LDA run on MoSe2 (space group R3m), on the lattice of MoS2 finished: calculated E_gap = 0.49 eV; vs experiment: MoSe2 (3-layer polytype, R3m): optical gap = 1.4 eV (nanostructure, 2 layers, 4 K, photoluminescence)
GW (G₀W₀@PBE) run on rutile GeO2, +2% uniaxial strain along [001] finished: calculated E_gap = 3.04 eV; vs experiment: unstrained GeO2 (rutile, P42/mnm): band gap = 4.68 eV
PBE+D3(BJ) run on In2TeP (space group Imma), at 2 GPa finished: calculated E_gap = 0.00 eV
PBE run on Mg2SSe (space group Cm) finished: calculated E_gap = 2.81 eV